Simulation summary

DFT (PBE) run on mercury in P6/mmm (remark: doubtful) finished: mean atomic volume = 30.2 Å³/atom; vs lab value: Hg (P21/c): volume 45.13 Å³/atom (diffraction)
PW91 run on Pb2HfSnO6 in P4/mmm, on the lattice of Pb2TiSnO6 finished: theoretical energy gap = 2.57 eV
DFT (PBEsol) run on Mg2Na2CO in R3m finished: a-axis length = 3.803 Å, c lattice constant = 22.08 Å, mass per unit volume = 2.208 g/cm3, mean nearest-neighbour distance = 2.329 Å
DFT (PBE) run on rock-salt iron(II) oxide, starting from the I4/mmm structure finished: mean density of states in a window of roughly ±0.2 eV centred on E_F = 0.624 states/eV per atom, ⟨v_F⟩ = 3.147 10⁵ m/s, electron spin polarization in an energy window around E_F = -95.82 %, maximum local spin moment = 3.585 μB; vs lab value: ordered moment 4.03 μB (for Fe, for the composition Fe₀.₉₉O, at 8 K, by neutron diffraction, on a powder)
DFT-LDA run on GaAl2In2Y3N8 in Cm, [100] axis strained uniaxially by +2.4% finished: m_e* = 0.69 m₀
DFT (PBEsol) run on Ru2SrBaO6 in Amm2 finished: a-axis length = 7.461 Å, lattice parameter b = 3.247 Å, c lattice constant = 10.32 Å, mass per unit volume = 6.946 g/cm3, mean nearest-neighbour distance = 2.109 Å, shortest Ru nearest-neighbour distance = 1.933 Å
DFT (PBEsol) run on MoNb2Ti2N5 in Cm finished: formation enthalpy = -1.36 eV per atom
r2SCAN meta-GGA run on GeScSbTe4 in R3m (remark: doubtful) finished: mean density of states in a window of roughly ±0.2 eV centred on E_F = 0.045 states/eV per atom
DFT (PBEsol) run on Nb2TaK3O9 in Cmmm, (001) in-plane biaxial strain of -0.8% finished: maximum first-shell Nb–neighbour separation r_max = 2.000 Å, strain component in the direction normal to (001) = 0.302 %
r²SCAN+D3(BJ) run on 3R-tantalum disulfide in R3m, pressurized to 2 GPa finished: (V − V_0)/V_0 = -3.897 %
DFT (PBEsol) run on SnHfSr2O6 in P4/m finished: B_0 = 161 GPa
DFT (PBEsol) run on SnSrSb in R3 finished: mean density of states in a window of roughly ±0.4 eV centred on E_F = 0.427 states/eV per atom